Simulation summary

SevenNet-0 (machine-learned potential) gives O9Sr3Ti2Zr in P-3m1 (+3% uniaxial strain along [0001], other dimensions held) an E_strained − E_unstrained of 8.392 meV atom⁻¹ and a stress along the uniaxial loading direction (positive for tension) of 6.669 GPa.

EAM (force field) gives AgNi in Pm-3m a volume per atom of 14.5 Å3/atom.

PBEsol gives B2 CuZr a volume per atom of 16.7 Å3/atom.

PBEsol gives TiNbGe2 in Cmmm a density of states within about 0.2 eV of the Fermi energy of 0.536 states/eV per atom and a mean Fermi velocity ⟨vF⟩ of 4.188 10⁵ m/s.

PBE+D4 predicts that NaAuO in Cmme (on the lattice of InAuO) has a computed Eg (direct) of 1.757 eV.

r2SCAN gives zinc-blende BP in F-43m (-2% uniaxial strain along [110]) a computed Eg (direct) of 3.265 eV. In experiments on BP (F-43m), the smallest direct gap is 4.25 eV (film, photo- and electroreflectance).

PET-OMAD-S (machine-learned potential) predicts that O4TiW in Cmmm has a lowest zone-centre optic mode frequency (negative when imaginary) of 22.50 1/cm.

PBE+U gives CuF2O2V in P21/c a maximum spin magnetic moment on a single atom of 0.990 μ_B.

MACE-MPA-0+D3(BJ) (machine-learned potential) gives fluorite-type Cl2Sr (+2.25% shear strain between [110] and [001]) an E_strained − E_unstrained of 0.444 meV atom⁻¹ and a τ_shear of 0.226 GPa.

PBE+D3(BJ) gives Ge3N8Sn3 in P-6 (-2% biaxial strain in the (0001) plane) a computed Eg (direct) of 1.076 eV.

LDA predicts that HfO6Pb2Ti in P4mm (+1.5% biaxial strain in the (001) plane) has a volume per atom of 13.1 Å3/atom.

r2SCAN gives PbZrO3 in Amm2 (+0.8% biaxial strain in the (001) plane) a volume per atom of 14.8 Å3/atom. Experimentally, unstrained PbZrO3 (Amm2) has a volume of 14.36 Å³/atom (diffraction).

r2SCAN predicts that CoCuMo2 in P3m1 has a total magnetic moment per atom of 0.35 Bohr magnetons per atom.

PBE predicts that Fe5Pt3 in Cmmm has a total magnetic moment per atom of 1.87 Bohr magnetons per atom.

PBE gives MnO6Ti2Zn in R3 (remark: doubtful) a harmonic average of the effective mass of holes over crystal directions of 2.629 mₑ.

PET-OMat-S (machine-learned potential) predicts that a nanosheet of Cl6LuY (+0.75% biaxial strain in its plane) (remark: without LO-TO splitting) has a top zone-centre optical mode of 277 1/cm.